[DFT-PBEsol] half-Heusler ZrNiGe (space group F-43m): calculated band-gap energy = 0.70 eV
[DFT-PBE] HfZrTi2Si4 (space group Pm): DOS near E_F (about ±0.2 eV) = 0.300 states/eV per atom
[PET-OMat-S (machine-learned potential)] K4As3 (space group Cmcm): lowest zone-center optical phonon frequency (negative if imaginary) = 36.89 cm^-1
[DFT (LDA)] BaPt2Se3 (space group P41212), on the lattice of BaPt2S3: average electron effective mass = 0.94 m_e
[revTPSS] Ba2ScTaO6 (space group P4/mmm) (remark: doubtful): average electron effective mass = 0.44 m_e
[DFT-PBE] HfSiN2O (space group Cc): average electron effective mass = 0.83 m_e
[PET-OMat-S (machine-learned potential)] zinc-blende cuprous bromide: longitudinal acoustic velocity (polycrystalline average) = 3.457 km s⁻¹, aggregate shear-wave velocity V_S = 1.555 km s⁻¹, Debye temperature derived from elastic moduli = 183.2 K [expt.: longitudinal speed of sound 3.33 km/s (single crystal, low temperature, resonant Brillouin scattering), Debye temperature 207 K (300 K)]
[DFT-PBE] AuPbO2 (space group P6_3/mmc), +0.8% strain applied along the [0001] axis: unit-cell edge length a = 3.741 Å, lattice constant c = 12.54 Å, mass density = 9.531 g/cc, ⟨d_NN⟩ = 2.111 Å, shortest O–neighbor distance in the first coordination shell = 2.001 Å, longest O bond length in the first coordination shell = 2.001 Å
[WC] Rh (space group Fm-3m): DOS near E_F (about ±0.2 eV) = 1.398 states/eV per atom, average band velocity magnitude at E_F = 5.795 10⁵ m/s, intraband plasma frequency ω_p (isotropic average) = 9.838 eV, ⟨ρλ⟩ (orientational average) = 3.301 10⁻¹⁶ Ω m² [expt.: plasma energy 5.19 eV (from infrared Drude fit, optical); Rh (Fm-3m): product of resistivity and mean free path 4.5 10⁻¹⁶ Ω m² (film, by Fuchs' model, Fuchs-Sondheimer fit of resistivity against thickness)]
[DFT-PBE] w-BN (space group P63mc): bulk elastic modulus = 373 GPa [expt.: bulk modulus 400 GPa (wurtzite, 300 K)]
[PET-MAD-S 1.6 (machine-learned potential)] In2AlSb2As (space group P3m1), +2.4% (0001) biaxial strain: volume = 31.8 Å³/atom
[MACE-MPA-0 (machine-learned potential)] ilmenite-type MgSnO3 (space group R-3): lowest zone-center optical phonon frequency (negative if imaginary) = 144.4 cm^-1
[PBE+U] RbVReO6 (space group Ima2): largest on-site spin moment = 1.000 Bohr magnetons
[DFT-PBEsol] NiCu4Al2 (space group R3m), +1.5% (0001) biaxial strain: DOS near E_F (about ±0.2 eV) = 0.392 states/eV per atom
[MACE-MPA-0 (machine-learned potential)] RuCoNiGe6 (space group C2): volume = 16.1 Å³/atom
[MACE-MPA-0 (machine-learned potential)] rock-salt tin monotelluride, -2% (001) biaxial strain (remark: without LO-TO splitting): top zone-centre optical mode = 54 cm^-1 [expt.: unstrained SnTe (rock salt, Fm-3m): zone-centre TO phonon 3.2 meV, or 25.8 cm⁻¹ (4 K)]
[PET-MAD-S 1.6 (machine-learned potential)] KLaZrTiO6 (space group I-4), -1.5% (001) biaxial strain: volume = 12.6 Å³/atom
[DFT (LDA)] TiNb2Si6 (space group C222): ΔE_f = -0.67 eV atom⁻¹
[TPSS] Sr2HfMnO6 (space group P4/mmm) (remark: not the ground state; doubtful): DOS near E_F (about ±0.2 eV) = 0.137 states/eV per atom, spin polarisation of the electronic states near the Fermi level = 22.31 %
[DFT-PBEsol] La4LuSc3O12 (space group P-1), +1.5% shear deformation between [010] and [100]: average electron effective mass = 1.36 m_e
[PET-OMat-S (machine-learned potential)] AgCd (space group Fd-3m): volume = 19.5 Å³/atom [expt.: AgCd (Pm-3m): volume 18.46 Å³/atom (diffraction)]
[DFT-PBEsol] NbWAl (space group P-6m2): total DOS at the Fermi energy = 0.668 states/eV per atom, average band velocity magnitude at E_F = 4.551 10⁵ m/s
[DFT (LDA)] rutile-type palladium difluoride (space group P4_2/mnm): volume = 12.7 Å³/atom [expt.: volume 13.87 Å³/atom (diffraction)]
[DFT-r2SCAN] aluminium tantalate (space group Cmc2_1), under biaxial strain of +1.5% in the (001) plane, other dimensions fixed (remark: doubtful): directionally averaged hole effective mass (harmonic mean) = 1.298 m_e
[rigid-ion Morse (force field)] Sc2O3 (space group R-3c), -1% uniaxial strain along [0001]: volume = 11.7 Å³/atom [expt.: unstrained Sc2O3 (Ia-3): volume 11.80 Å³/atom (diffraction)]
[DFT-PBE] VMoZn6 (space group P4/mmm): calculated band-gap energy = 0.00 eV
[r2SCAN+D3(BJ)] gallium(III) phosphide (space group R-3m), at a pressure of 8 GPa: directionally averaged hole effective mass (harmonic mean) = 0.251 m_e [expt.: GaP (cubic, F-43m) at ambient pressure: hole mass 0.6 m_e]
[optB88-vdW] SnSi2C3 (space group P3m1): average electron effective mass = 0.32 m_e
[PET-OMAD-S (machine-learned potential)] ZrTaSi2 (space group Pmm2) (remark: doubtful: it relaxed to a cell whose proportions differ from the given one's by over 8%): volume = 16.8 Å³/atom
[DFT (LDA)] ZrSeTe (space group P-6m2): volume = 26.4 Å³/atom
[DFT-PBE] YOs2Si2 (space group I4/mmm): c-axis resistivity scaling figure of merit (ρ_0λ) = 9.120 10⁻¹⁶ Ω m²
[DFT-r2SCAN] Al8P2As3Sb3 (space group P3m1), +2.4% strain along the [0001] axis, no transverse cell relaxation: strain-induced change in total energy = 6.413 meV per atom, longitudinal stress in uniaxial tension (+) or compression (−) = 3.424 GPa